Relaxed structures from a DFT study of Ni on Mg's site in MgO (Fm-3m)

They can include metastable forms and reference structures, such as a clean host or a free molecule. Learned potentials proposed many of the starting structures, and made any amorphous part.

A periodic cell (Mg38NiO39, charge +1, net moment 1 μB), relaxed in HSE06:
78
Lattice="-6.306 4.204 6.306 -6.306 -6.306 4.204 6.306 4.204 6.306" pbc="T T T"
O 0.002 0 1.977
O -2.094 -2.101 2.093
Mg -2.095 0 2.107
Mg -4.218 -4.18 4.2
O -4.201 -2.097 4.199
Mg -2.103 -2.107 4.194
Mg -4.198 -0.004 4.197
O -2.083 -0.001 4.192
Mg 0.001 0.002 4.232
O -4.207 2.099 4.201
Mg -2.104 2.102 4.2
O 0.003 2.09 4.197
Mg 2.11 2.102 4.2
Mg -6.307 -4.186 6.294
O -4.21 -4.204 6.299
O -6.304 -2.102 6.305
Mg -4.196 -2.102 6.305
O -2.081 -2.105 6.309
Mg -6.305 -0.025 6.306
O -4.2 -0.008 6.302
Mg -2.102 0.001 6.307
O 0.001 -0.012 6.318
O -6.305 2.083 6.301
Mg -4.219 2.075 6.301
O -2.119 2.119 6.301
Mg 0.001 2.098 6.307
O 2.12 2.12 6.301
Mg -2.052 4.202 6.301
O -8.428 -2.106 8.425
Mg -6.306 -2.106 8.402
O -4.184 -2.107 8.426
Mg -2.097 -2.105 8.394
Mg -8.414 -0.004 8.407
O -6.305 -0.011 8.406
Mg -4.196 -0.005 8.407
O -2.094 -0.004 8.408
Mg 0.001 0.017 8.415
Mg -6.305 2.081 8.392
O -4.21 2.102 8.399
Mg -2.107 2.104 8.4
O 0.001 2.109 8.401
Mg 2.11 2.103 8.4
Mg -4.207 4.204 8.413
O -2.12 4.205 8.381
Mg 0.002 4.205 8.405
O 2.124 4.204 8.382
O -10.691 -2.104 10.506
O -6.305 -2.104 10.506
Mg -4.251 -2.103 10.506
O -1.919 -2.104 10.505
O -8.424 -0.022 10.507
Mg -6.304 0 10.501
O -4.185 -0.02 10.506
Mg -2.085 0.023 10.506
O 0.002 0.015 10.506
O -6.306 2.11 10.489
Mg -4.203 2.098 10.5
O -2.105 2.107 10.505
Mg 0 2.123 10.501
O -4.221 4.203 10.498
Mg -2.107 4.2 10.502
O 0.001 4.2 10.502
O -2.094 6.303 10.508
Mg 0.003 6.284 10.513
Mg -8.414 -0.003 12.607
O -6.307 0.009 12.61
Mg -4.2 -0.004 12.607
O -2.098 0 12.606
Mg -6.304 2.096 12.575
O -4.22 2.099 12.615
Mg -2.105 2.102 12.61
Mg -4.202 4.205 12.613
O -2.104 4.195 12.608
Mg -2.085 6.279 12.607
Mg -4.209 2.098 14.7
O -4.21 4.199 14.714
O -6.306 2.098 14.829
Ni -6.305 2.1 16.811

A periodic cell (Mg38NiO39, charge +1, net moment 3 μB), relaxed in HSE06:
78
Lattice="-6.306 4.204 6.306 -6.306 -6.306 4.204 6.306 4.204 6.306" pbc="T T T"
O 0.001 -0.001 2.025
O -2.098 -2.099 2.092
Mg -2.112 -0.002 2.107
Mg -4.192 -4.195 4.199
O -4.211 -2.106 4.201
Mg -2.103 -2.104 4.194
Mg -4.201 0.003 4.2
O -2.092 -0.003 4.197
Mg 0 -0.001 4.225
O -4.207 2.105 4.204
Mg -2.103 2.1 4.199
O 0.001 2.088 4.197
Mg 2.104 2.1 4.199
Mg -6.306 -4.196 6.311
O -4.207 -4.211 6.297
O -6.305 -2.114 6.294
Mg -4.201 -2.108 6.301
O -2.092 -2.102 6.304
Mg -6.305 -0.029 6.302
O -4.212 0 6.3
Mg -2.104 -0.001 6.307
O 0.001 -0.01 6.31
Mg -4.192 2.09 6.301
O -2.105 2.108 6.302
Mg 0.001 2.099 6.307
O 2.106 2.108 6.302
O -6.305 2.167 6.303
O -8.41 -2.104 8.411
Mg -6.305 -2.108 8.403
O -4.199 -2.104 8.411
Mg -2.113 -2.102 8.393
Mg -8.407 -0.001 8.404
O -6.304 0 8.39
Mg -4.2 0 8.403
O -2.096 -0.006 8.41
Mg 0.002 0.009 8.395
Mg -6.306 2.089 8.413
O -4.208 2.105 8.397
Mg -2.103 2.098 8.404
O 0 2.098 8.417
Mg 2.103 2.099 8.403
Mg -4.191 4.201 8.415
O -2.105 4.202 8.396
Mg 0.001 4.206 8.404
O 2.106 4.202 8.396
O -10.575 -2.104 10.506
Mg -8.378 -2.104 10.505
O -6.305 -2.104 10.506
Mg -4.231 -2.104 10.506
O -2.035 -2.104 10.505
O 0.001 -0.069 10.505
O -8.411 -0.009 10.505
Mg -6.305 -0.001 10.501
O -4.2 -0.01 10.505
Mg -2.112 0.008 10.507
O -6.304 2.109 10.497
Mg -4.199 2.099 10.5
O -2.091 2.098 10.507
Mg 0.002 2.127 10.505
O -4.213 4.201 10.503
Mg -2.104 4.207 10.506
O 0 4.212 10.513
O -2.096 6.309 10.51
Mg 0.003 6.295 10.496
Mg -8.408 -0.002 12.608
O -6.304 0.01 12.61
Mg -4.2 -0.002 12.608
O -2.097 -0.007 12.604
Mg -6.305 2.099 12.582
O -4.213 2.102 12.61
Mg -2.104 2.096 12.607
Mg -4.2 4.202 12.613
O -2.092 4.205 12.606
Mg -2.112 6.293 12.608
Mg -4.192 2.1 14.7
O -4.206 4.197 14.715
O -6.305 2.099 14.782
Ni -6.305 2.1 16.812

A periodic cell (Mg38NiO39, charge +1, net moment 1 μB), relaxed in HSE06:
78
Lattice="-6.306 4.204 6.306 -6.306 -6.306 4.204 6.306 4.204 6.306" pbc="T T T"
O 0.001 -0.001 1.905
O -2.097 -2.099 2.088
Mg -2.122 -0.002 2.085
Mg -4.193 -4.204 4.202
O -4.206 -2.105 4.203
Mg -2.104 -2.104 4.188
Mg -4.196 0 4.199
O -2.076 -0.005 4.185
O -4.204 2.103 4.203
Mg -2.099 2.097 4.195
O 0.001 2.073 4.185
Mg 2.101 2.097 4.196
Mg 0.001 -0.002 4.255
Mg -6.306 -4.19 6.292
O -4.204 -4.209 6.298
O -6.305 -2.113 6.293
Mg -4.197 -2.106 6.301
O -2.076 -2.101 6.316
Mg -6.305 -0.028 6.301
O -4.206 0 6.298
Mg -2.103 -0.002 6.313
O 0.001 -0.025 6.336
Mg -4.194 2.098 6.299
O -2.096 2.101 6.301
Mg 0.001 2.097 6.309
O 2.098 2.101 6.301
O -6.305 2.154 6.299
O -8.405 -2.106 8.408
Mg -6.305 -2.107 8.399
O -4.204 -2.106 8.407
Mg -2.122 -2.104 8.416
Mg -8.408 0 8.402
O -6.306 0.002 8.39
Mg -4.203 0 8.402
O -2.099 -0.007 8.413
Mg 0 0.015 8.423
Mg -6.304 2.084 8.384
O -4.205 2.105 8.394
Mg -2.101 2.098 8.405
O 0.002 2.096 8.417
Mg 2.105 2.099 8.405
Mg -4.182 4.202 8.391
O -2.1 4.204 8.4
Mg 0.001 4.205 8.408
O 2.102 4.204 8.399
O -10.54 -2.104 10.506
Mg -8.381 -2.104 10.506
O -6.305 -2.104 10.506
Mg -4.23 -2.104 10.506
O -2.071 -2.104 10.505
O 0.002 -0.056 10.508
O -8.402 -0.003 10.507
Mg -6.304 0.002 10.498
O -4.207 -0.003 10.507
Mg -2.109 0 10.508
O -6.306 2.123 10.471
Mg -4.202 2.1 10.494
O -2.099 2.099 10.509
Mg 0 2.126 10.506
O -4.227 4.199 10.491
Mg -2.106 4.204 10.506
O 0.002 4.211 10.514
O -2.1 6.308 10.509
Mg 0.001 6.288 10.515
Mg -8.405 0.001 12.612
O -6.305 0.025 12.622
Mg -4.205 0.002 12.612
O -2.1 -0.005 12.604
Mg -6.305 2.1 12.552
O -4.227 2.103 12.622
Mg -2.107 2.098 12.608
Mg -4.201 4.202 12.619
O -2.098 4.204 12.604
Mg -2.11 6.302 12.605
Mg -4.182 2.1 14.722
O -4.207 4.197 14.719
O -6.305 2.099 14.902
Ni -6.306 2.1 16.812

A periodic cell (Mg38NiO39, charge +2), relaxed in DD-RSH-CAM with forces of up to 0.24 eV/Å left:
78
Lattice="-6.306 4.204 6.306 -6.306 -6.306 4.204 6.306 4.204 6.306" pbc="T T T"
O 0 0.002 1.886
O -2.094 -2.093 2.095
Mg -2.111 0.002 2.11
Mg -4.194 -4.194 4.204
O -4.225 -2.108 4.207
Mg -2.11 -2.1 4.191
Mg -4.194 0.016 4.205
O -2.079 -0.001 4.196
O -4.207 2.111 4.211
Mg -2.103 2.103 4.203
O 0.002 2.076 4.198
Mg 2.108 2.103 4.202
Mg 0.001 0.007 4.288
Mg -6.304 -4.202 6.313
O -4.208 -4.21 6.299
O -6.305 -2.131 6.285
Mg -4.194 -2.114 6.306
O -2.079 -2.097 6.314
Mg -6.305 -0.082 6.312
O -4.225 0.009 6.303
Mg -2.109 0.002 6.319
O 0.001 -0.019 6.336
Mg -4.194 2.095 6.306
O -2.111 2.123 6.308
Mg 0 2.097 6.319
O 2.112 2.123 6.308
O -6.306 2.319 6.306
O -8.417 -2.103 8.427
Mg -6.305 -2.114 8.402
O -4.194 -2.102 8.427
Mg -2.111 -2.101 8.4
Mg -8.41 0.003 8.407
O -6.304 0.008 8.38
Mg -4.199 0.003 8.407
O -2.095 -0.005 8.415
Mg 0.002 0.009 8.407
Mg -6.303 2.096 8.409
O -4.207 2.111 8.401
Mg -2.103 2.102 8.409
O 0.003 2.097 8.436
Mg 2.108 2.102 8.409
Mg -4.194 4.206 8.417
O -2.111 4.208 8.389
Mg 0.001 4.219 8.415
O 2.112 4.208 8.389
Ni -12.603 -2.1 10.511
O -10.718 -2.1 10.51
Mg -8.321 -2.1 10.51
O -6.301 -2.1 10.51
Mg -4.28 -2.1 10.51
O -1.88 -2.1 10.51
O 0 -0.214 10.51
O -8.417 -0.018 10.508
Mg -6.305 0.008 10.497
O -4.194 -0.018 10.508
Mg -2.111 0.01 10.51
O -6.305 2.124 10.48
Mg -4.195 2.104 10.496
O -2.079 2.096 10.513
Mg 0.001 2.188 10.504
O -4.225 4.203 10.503
Mg -2.11 4.219 10.51
O 0.001 4.236 10.531
O -2.094 6.315 10.517
Mg 0.003 6.307 10.503
Mg -6.305 2.098 12.529
Mg -8.41 0.003 12.614
O -6.304 0.029 12.618
Mg -4.198 0.003 12.614
O -2.094 -0.006 12.605
O -4.225 2.107 12.62
Mg -2.109 2.09 12.612
Mg -4.194 4.206 12.626
O -2.079 4.214 12.609
Mg -2.112 6.3 12.613
Mg -4.194 2.103 14.705
O -4.208 4.199 14.722
O -6.306 2.104 14.931

A periodic cell (Mg38NiO39, charge +2), relaxed in DD-RSH-CAM:
78
Lattice="-6.306 4.204 6.306 -6.306 -6.306 4.204 6.306 4.204 6.306" pbc="T T T"
O 0.002 0.003 1.954
O -2.095 -2.091 2.095
Mg -2.121 0.004 2.12
Mg -4.181 -4.184 4.201
O -4.219 -2.106 4.206
Mg -2.107 -2.097 4.193
Mg -4.196 0.013 4.207
O -2.084 0.001 4.198
O -4.21 2.111 4.214
Mg -2.103 2.103 4.205
O 0 2.082 4.199
Mg 2.104 2.103 4.205
Mg 0.001 0.009 4.28
Mg -6.306 -4.189 6.322
O -4.21 -4.21 6.296
O -6.305 -2.122 6.289
Mg -4.196 -2.111 6.303
O -2.084 -2.1 6.312
Mg -6.305 -0.074 6.314
O -4.22 0.008 6.305
Mg -2.108 -0.002 6.317
O 0.001 -0.015 6.327
Mg -4.18 2.085 6.309
O -2.104 2.119 6.31
Mg 0.004 2.098 6.317
O 2.11 2.118 6.311
O -6.304 2.25 6.308
O -8.41 -2.104 8.423
Mg -6.302 -2.111 8.403
O -4.196 -2.105 8.422
Mg -2.121 -2.102 8.39
Mg -8.409 0.001 8.407
O -6.306 0.006 8.386
Mg -4.202 0.001 8.407
O -2.095 -0.008 8.415
Mg 0.001 0.018 8.394
Mg -6.306 2.088 8.422
O -4.21 2.114 8.401
Mg -2.103 2.104 8.409
O 0 2.099 8.431
Mg 2.103 2.105 8.409
Mg -4.181 4.208 8.427
O -2.104 4.21 8.393
Mg 0.004 4.217 8.414
O 2.11 4.21 8.394
Ni -12.608 -2.1 10.51
O -10.653 -2.1 10.51
Mg -8.328 -2.1 10.51
O -6.304 -2.1 10.51
Mg -4.278 -2.1 10.51
O -1.954 -2.1 10.51
O 0.002 -0.145 10.508
O -8.41 -0.013 10.506
Mg -6.302 0.007 10.499
O -4.196 -0.013 10.506
Mg -2.121 0.019 10.508
O -6.304 2.121 10.489
Mg -4.195 2.107 10.5
O -2.083 2.098 10.511
Mg 0.002 2.18 10.502
O -4.219 4.205 10.504
Mg -2.107 4.217 10.514
O 0.002 4.227 10.527
O -2.095 6.315 10.519
Mg 0 6.294 10.494
Mg -6.305 2.096 12.537
Mg -8.409 0.003 12.612
O -6.306 0.023 12.617
Mg -4.202 0.003 12.611
O -2.095 -0.006 12.603
O -4.219 2.105 12.618
Mg -2.107 2.092 12.608
Mg -4.196 4.203 12.623
O -2.084 4.211 12.611
Mg -2.121 6.29 12.614
Mg -4.181 2.101 14.695
O -4.21 4.196 14.721
O -6.304 2.102 14.862

A periodic cell (Mg38NiO39, charge +1, net moment 1 μB), relaxed in DD-RSH-CAM:
78
Lattice="-6.306 4.204 6.306 -6.306 -6.306 4.204 6.306 4.204 6.306" pbc="T T T"
O -2.097 -2.1 2.099
Mg -2.086 -0.002 2.128
O 0.001 -0.002 2.128
Mg -4.201 -4.202 4.197
O -4.227 -2.114 4.199
Mg -2.107 -2.105 4.202
Mg -4.201 0.008 4.2
O -2.109 -0.001 4.209
Mg 0.001 0.001 4.223
O -4.21 2.106 4.202
Mg -2.107 2.103 4.204
O 0.001 2.104 4.21
Mg 2.109 2.103 4.204
Mg -6.305 -4.224 6.33
O -4.21 -4.212 6.299
O -6.305 -2.125 6.288
Mg -4.201 -2.114 6.301
O -2.108 -2.105 6.292
Mg -6.305 -0.05 6.308
O -4.227 0.009 6.302
Mg -2.107 -0.001 6.299
O 0.001 0.004 6.299
Mg -4.201 2.096 6.304
O -2.117 2.12 6.306
Mg 0.001 2.095 6.303
O 2.12 2.12 6.306
O -6.305 2.253 6.303
O -8.42 -2.103 8.418
Mg -6.305 -2.111 8.402
O -4.19 -2.103 8.418
Mg -2.086 -2.104 8.373
Mg -8.41 -0.001 8.404
O -6.305 0.005 8.389
Mg -4.2 -0.001 8.404
O -2.097 -0.005 8.402
Mg 0.001 -0.016 8.374
Mg -6.305 2.114 8.433
O -4.207 2.104 8.405
Mg -2.104 2.099 8.403
O 0.001 2.093 8.418
Mg 2.106 2.099 8.403
Mg -4.217 4.202 8.434
O -2.114 4.201 8.389
Mg 0.001 4.209 8.405
O 2.116 4.201 8.389
O -10.669 -2.104 10.506
Mg -8.357 -2.104 10.506
O -6.305 -2.104 10.506
Mg -4.253 -2.104 10.506
O -1.941 -2.104 10.506
O 0.001 -0.154 10.504
O -8.423 -0.022 10.501
Mg -6.305 0.003 10.505
O -4.186 -0.022 10.502
Mg -2.103 0.002 10.503
O -6.305 2.094 10.508
Mg -4.197 2.099 10.508
O -2.077 2.09 10.505
Mg 0.001 2.148 10.5
O -4.195 4.203 10.515
Mg -2.102 4.212 10.506
O 0.001 4.223 10.52
O -2.094 6.31 10.508
Mg 0.001 6.323 10.477
Mg -8.413 -0.005 12.603
O -6.305 -0.006 12.597
Mg -4.197 -0.005 12.603
O -2.095 -0.008 12.605
Mg -6.305 2.097 12.584
O -4.195 2.099 12.598
Mg -2.102 2.09 12.607
Mg -4.197 4.203 12.605
O -2.077 4.213 12.608
Mg -2.103 6.3 12.61
O -6.305 2.1 14.679
Mg -4.218 2.1 14.679
O -4.207 4.199 14.708
Ni -6.305 2.1 16.812

A periodic cell (Mg38NiO39, charge +1, net moment 3 μB), relaxed in DD-RSH-CAM:
78
Lattice="-6.306 4.204 6.306 -6.306 -6.306 4.204 6.306 4.204 6.306" pbc="T T T"
O -0.001 -0.003 1.999
O -2.099 -2.099 2.091
Mg -2.115 -0.002 2.107
Mg -4.192 -4.194 4.201
O -4.211 -2.105 4.201
Mg -2.102 -2.105 4.194
Mg -4.199 0.004 4.201
O -2.09 -0.004 4.196
Mg -0.001 -0.005 4.223
O -4.206 2.105 4.202
Mg -2.102 2.1 4.199
O 0.001 2.082 4.194
Mg 2.105 2.1 4.199
Mg -6.305 -4.197 6.31
O -4.206 -4.21 6.299
O -6.305 -2.114 6.297
Mg -4.198 -2.109 6.301
O -2.088 -2.101 6.306
Mg -6.305 -0.025 6.3
O -4.212 0 6.3
Mg -2.102 0 6.308
O 0.001 -0.01 6.318
Mg -4.19 2.088 6.298
O -2.104 2.109 6.302
Mg 0.001 2.097 6.304
O 2.106 2.109 6.301
O -6.307 2.187 6.301
Mg 2.08 4.202 6.303
O 4.293 4.2 6.303
O -8.412 -2.103 8.411
Mg -6.304 -2.11 8.405
O -4.196 -2.103 8.412
Mg -2.115 -2.105 8.393
Mg -8.408 0.001 8.403
O -6.303 0.002 8.389
Mg -4.199 0.001 8.403
O -2.095 -0.007 8.412
Mg 0.004 0.014 8.397
Mg -6.308 2.084 8.411
O -4.209 2.105 8.395
Mg -2.105 2.097 8.404
O -0.001 2.097 8.418
Mg 2.104 2.097 8.404
Mg -4.19 4.203 8.414
O -2.108 4.201 8.395
Mg 0 4.208 8.402
O 2.108 4.201 8.396
O -10.596 -2.102 10.504
Mg -8.383 -2.103 10.505
O -6.305 -2.104 10.506
O 0.002 -0.089 10.506
O -8.411 -0.01 10.506
Mg -6.305 0.001 10.503
O -4.2 -0.011 10.505
Mg -2.114 0.01 10.509
O -6.304 2.108 10.489
Mg -4.2 2.099 10.499
O -2.091 2.098 10.507
Mg 0.002 2.123 10.507
O -4.217 4.2 10.501
Mg -2.107 4.207 10.506
O 0 4.212 10.51
O -2.098 6.308 10.508
Mg 0.001 6.295 10.498
Mg -8.408 -0.002 12.608
O -6.305 0.016 12.613
Mg -4.201 -0.002 12.608
O -2.098 -0.006 12.605
Mg -6.304 2.104 12.584
O -4.215 2.102 12.611
Mg -2.106 2.094 12.606
Mg -4.201 4.203 12.613
O -2.091 4.204 12.606
Mg -2.113 6.293 12.606
Mg -4.189 2.101 14.7
O -4.205 4.198 14.716
O -6.303 2.101 14.808
Ni -6.304 2.1 16.812
